With HSE06, we obtain for orthorhombic MgSnN2 a computed direct gap E_g^dir of 2.27 eV. In the lab, MgSnN2 (alloy, Fm-3m) shows a band gap of 2.3 eV.
Calculations on the calcium lead tin telluride Ca2PbSnTe4 (P4/mmm) with r2SCAN yield a net magnetization of 0.00 μB per atom.
Calculations on MgGa2GeN4 (Pmn21) with r2SCAN yield an atomic volume of 11.5 A^3/atom.
With G0W0 from r²SCAN (with r²SCAN's spin-orbit coupling added), we obtain for α-Ga4GeO8 (C2/m) a computed G0W0+SOC direct band gap of 5.03 eV and a computed G₀W₀+SOC gap difference E_g(direct) − E_g(fundamental) of 0.03 eV.